Simulation summary

* Au5Y in F-43m, #216: r2SCAN meta-GGA formation energy -0.48 eV/atom
* AgAu5Si in P4/mmm, #123: PET-OMAD-S (machine-learned potential) shear modulus (Hill average) 26.49 GPa, Young's modulus (Hill average) 74.77 GPa, elastic constant C11 165.8 GPa, elastic constant C12 127.1 GPa, elastic constant C13 124.9 GPa, elastic constant C33 178.4 GPa
* VNbCa3O8 in Cm, #8: r2SCAN meta-GGA hole mass (harmonic mean over directions) 2.540 m_e, highest zone-centre vibration of the computed cell 913.7 cm⁻¹
* half-Heusler RhScTe, (001)-plane biaxial strain: +1.5%: DFT (PBEsol) lowest optical phonon at the zone centre (negative if imaginary) 169.7 cm⁻¹
* W2TiSiC4 in P3m1, +1% biaxial strain in the (0001) plane: r2SCAN meta-GGA (remark: without LO-TO splitting) highest zone-center phonon 705 cm-1
* α-vanadium(V) oxide in Pmmn, #59, (100)-plane biaxial strain: +3%: r2SCAN meta-GGA volume 13.3 Å³/atom [measured: unstrained V2O5 (Pmmn): volume = 12.91 Å³/atom (diffraction)]
* ordered BiSbS0.5Te2.5 in R3m, #160: rVV10 (remark: doubtful: the gap is so narrow that the bands may be inverted) hole mass (harmonic mean over directions) 0.153 m_e
* orthorhombic cesium lead tribromide in Pnma, #62: DFT (PBEsol) formation energy -1.43 eV/atom